Computed values

Formula; Space group; Case; experiment; Theory; Remark; Result
SnSi5Ge6; C2; -2% biaxial strain in the (010) plane; -; PBE; -; "harmonic mean of the directional hole effective masses 0.117 m0; energy difference ΔE with respect to the unstrained lattice 7.824 meV/atom; ⟨σ∥⟩ (tension positive) -2.766 GPa"
Pb-Pd-Ga compound Pb2Pd3Ga; R-3m; -; -; PBE; -; formation energy -0.30 eV/atom
SnGeO4; Pmmm; -; -; PBEsol; doubtful: it includes the strain energy of another functional's geometry; formation energy -1.68 eV/atom
Ge5C; I-4m2; -; -; PBE; -; V/N 19.7 Å³ per atom
Ba2SnRuO6; P4/mmm; -; -; PBE; doubtful; "electronic density of states near the Fermi level (within about 0.2 eV) 0.330 states/eV per atom; largest local magnetic moment (spin contribution) 1.294 Bohr magnetons"
anatase HfO2; I41/amd; -; -; LDA; doubtful: it includes the strain energy of another functional's geometry; energy relative to the fluorite phase 17.38 meV/atom
yttrium scandium aluminum nitride (YScAlN3); P3m1; +0.8% [1-100] uniaxial strain; -; PBE; -; average lateral strain -0.212 %
cadmium mercury bromide (CdHgBr4); -; 2D form, uniaxial strain of +3.2% in the sheet plane, transverse to the shortest primitive vector, no Poisson relaxation; -; HSE06@PBE; -; IP 7.86 eV
Gd-Ni compound GdNi; Cmcm; uniaxial ε_[001] = -3.6%, ε⊥ = 0; -; PBE; -; "electronic density of states near the Fermi level (within about 0.2 eV) 0.778 states/eV per atom; avg. Fermi velocity vF 3.762 10⁵ m/s; spin polarisation of the electronic states near the Fermi level 1.87 %; largest local magnetic moment (spin contribution) 6.853 Bohr magnetons; energy difference ΔE with respect to the unstrained lattice 9.206 meV/atom; uniaxial stress σ (positive in tension) -3.851 GPa"
akimotoite (MgSiO3); R-3; -; highest zone-centre phonon 802 cm⁻¹ (powder, 293 K, Raman spectroscopy); LDA; without LO-TO splitting; top zone-centre optical mode 793 1/cm
ilmenite-type TiMnO3; -; -; -; PBEsol; -; calculated bandgap energy 1.11 eV
cobalt selenide (CoSe); P63/mmc; -2.4% [0001] uniaxial strain; -; PBE; doubtful; avg. Fermi velocity vF 3.353 10⁵ m/s
tetragonal SiS2; -; -; -; r2SCAN; -; "lowest optical phonon frequency at Γ (imaginary shown as negative) 124.2 1/cm; direction-averaged optical dielectric constant 4.848"
Sr2NaO6Br; Fm-3m; -; -; PBEsol; -; calculated Eg^dir 1.002 eV
sodium silver selenide (NaAgSe); P4/nmm; -; -; PET-MAD-S 1.6 (machine-learned potential); without LO-TO splitting; top zone-centre optical mode 171 1/cm
FeCoB2; Pmn21; -; -; PBEsol; -; "electronic density of states near the Fermi level (within about 0.2 eV) 0.632 states/eV per atom; spin polarisation of the electronic states near the Fermi level -68.62 %; largest local magnetic moment (spin contribution) 1.109 Bohr magnetons"